1. Mn$_3$Rh (Pm$\bar{3}$m, No. 221): LDA (remark: doubtful: a missing or small moment may come from starting with too little spin, or none) volume 10.9 Å³ per atom
2. Hg$_5$Se$_4$Te (R3m, No. 160), uniaxial strain ε = +2.4% along [0001]: Stillinger-Weber (force field) volume 29.4 Å³ per atom
3. SrMgGa$_2$ (R3m, No. 160): SevenNet-l3i5 (machine-learned potential) volume 26.6 Å³ per atom
4. Ba$_2$HgO$_2$Br$_2$ (C2/m, No. 12): SevenNet-l3i5+D3(BJ) (machine-learned potential) volume 26.8 Å³ per atom
5. HgZnSe$_2$ (Pmc2$_1$, No. 26): r2SCAN volume 25.9 Å³ per atom
6. Cd$_2$SrS$_3$ (Immm, No. 71): PET-MAD-S 1.6 (machine-learned potential) volume 22.6 Å³ per atom
7. In3Sb2 (P-3m1): r2SCAN+SOC volume 31.0 Å³ per atom
8. Mg$_2$Cd$_2$ZnTe$_5$ (R3m, No. 160): PBEsol volume 32.6 Å³ per atom
9. ZrCo$_4$Cu (F$\bar{4}$3m, No. 216): HSE06 (remark: doubtful) volume 13.6 Å³ per atom
10. Be$_2$MgCdSe$_4$ (I$\bar{4}$, No. 82): r2SCAN+rVV10+SOC volume 21.5 Å³ per atom
11. K$_2$CaCdBi$_2$ (P$\bar{4}$m2, No. 115): PET-MAD-S 1.6 (machine-learned potential) volume 36.5 Å³ per atom
12. CaMgNi4 (F-43m): PET-OMat-S (machine-learned potential) volume 14.3 Å³ per atom
13. Ag$_3$Cd$_2$BiO$_6$ (C2/m, No. 12), ε$_{biax}$ = -2% in the (010) plane: HSE12 volume 15.3 Å³ per atom
14. YPd7 (Fm-3m): GFN1-xTB (tight binding) volume 16.7 Å³ per atom
15. CdHgS$_2$ (Pmc2$_1$, No. 26): SOGGA11 volume 28.4 Å³ per atom
16. wurtzite cadmium telluride (P6$_3$mc, No. 186), uniaxial strain ε = +0.5% along [0001]: r2SCAN volume 35.4 Å³ per atom [observed: unstrained CdTe (F-43m): volume = 34.01 Å³/atom (diffraction)]
17. ScGa$_5$N$_6$ (P3m1, No. 156): r2SCAN volume 11.9 Å³ per atom
18. TiSiO$_4$ (titanium orthosilicate) (Cmmm, No. 65), at a pressure of 15 GPa: vdW-DF3-opt1 volume 8.7 Å³ per atom
19. Ca4NPTe (Cmcm): r2SCAN volume 24.1 Å³ per atom
20. ScNb2Pt6Ni3 (C2/m): SevenNet-l3i5 (machine-learned potential) volume 15.0 Å³ per atom
21. Mg$_2$PbZnSe$_4$ (I$\bar{4}$2m, No. 121): HISS+SOC volume 28.0 Å³ per atom
22. Co$_2$N (dicobalt nitride) (Pnnm, No. 58), ε$_{biax}$ = +1.6% in the (001) plane: r2SCAN volume 9.0 Å³ per atom [observed: unstrained Co2N (Pnnm): volume = 9.52 Å³/atom (diffraction)]
23. BaSr$_4$O$_5$ (C2/m, No. 12): PBEsol volume 17.7 Å³ per atom
24. Hf$_3$TiC$_4$ (I4/mmm, No. 139): r2SCAN volume 12.0 Å³ per atom